crystal & space group & system & method & remark & result & experiment \\
\hline
KRbSn$_2$O$_3$ & R$\bar{3}$m & +1.6% biaxial strain in the (0001) plane, other dimensions held & DFT (PBE) & - & calculated band gap 1.0 eV & - \\
La$_2$Ru$_3$Fe$_3$Si$_4$ & P2/m & - & DFT (PBE) & - & D(E) averaged from about 0.4 eV below to about 0.4 eV above E$_F$ 0.851 states/eV per atom; spin polarization ratio near the Fermi energy -44.02 %; largest atomic spin magnetic moment 1.534 μB & - \\
GaSc$_5$N$_6$ & Amm2 & - & DFT (PBEsol) & - & effective mass of electrons 0.47 m₀ & - \\
ordered Sc$_{0.5}$Al$_{0.5}$N & R$\bar{3}$m & - & TPSS & - & ΔH$_f$ -1.6 eV atom⁻¹ & - \\
WMoS$_3$Se & P3m1 & +2% biaxial strain in the (0001) plane, other dimensions held & PBE+D3(BJ) & doubtful & effective mass of electrons 0.62 m₀ & - \\
AuYTe$_2$ & P3m1 & - & r2SCAN meta-GGA & - & directional harmonic mean hole mass ⟨1/m$_h$*⟩⁻¹ 0.120 m₀ & - \\
Ge2Bi2Te5 & Cm & +2% biaxial strain in the (010) plane & PET-OMAD-S (machine-learned potential) & - & volume 32 A^3/atom & - \\
Sc2GaAlO6 & R3 & - & DFT (PBEsol) & doubtful & directional harmonic mean hole mass ⟨1/m$_h$*⟩⁻¹ 1.147 m₀ & - \\
alpha-quartz SiO2 & P3221 & - & SevenNet-0 (machine-learned potential) & - & elastic stiffness constant C$_{44}$ 54.64 GPa; ν (Hill average) 0.058; longitudinal sound velocity v$_l$ (polycrystalline) 6.088 km s⁻¹; shear sound speed (polycrystalline) 4.171 km s⁻¹; Debye temperature from elastic constants 569.8 K & C44 58.2 GPa (experiment quoted from Kushibiki et al.), Poisson's ratio 0.078 (α-quartz, 293 K, adiabatic, Hill average from single-crystal elastic constants, resonance), longitudinal speed of sound 5900 m/s (quartz), transverse speed of sound 4.09 km/s (295 K, Voigt-Reuss-Hill average of measured elastic constants), Debye temperature 586 K (quartz, single crystal) \\
Cd$_2$ZnSSe$_2$ & Cm & +2% biaxial strain in the (100) plane & Stillinger-Weber (force field) & - & volume 26 A^3/atom & - \\
YAlO$_3$ & Imma & - & DFT (PBEsol) & - & directional harmonic mean hole mass ⟨1/m$_h$*⟩⁻¹ 0.962 m₀ & - \\
LuPbAsI$_2$ & P$\bar{6}$m2 & - & optB88-vdW & - & directional harmonic mean hole mass ⟨1/m$_h$*⟩⁻¹ 0.913 m₀ & - \\
ordered Ge$_{0.2}$Si$_{0.8}$ & R3m & +1% uniaxial strain along [0001] & DFT (PBEsol) & - & volume 21 A^3/atom & - \\
Na$_2$SeO$_4$ & Fddd & - & PBE+D3(BJ) & - & volume 14 A^3/atom & volume 13.94 Å³/atom (diffraction) \\
AlN & - & +3.6% biaxial strain in the (0001) plane & PET-MAD-S 1.6 (machine-learned potential) & - & volume 11 A^3/atom & unstrained AlN (P63mc): volume 10.43 Å³/atom (diffraction) \\
HfNbTi$_2$O$_8$ & Cmm2 & +1% uniaxial strain along [100] & DFT (PBEsol) & - & longest O–X distance (X = first-shell neighbor) 2.072 angstrom; mean lateral strain ε$_{lat}$ -0.147 % & - \\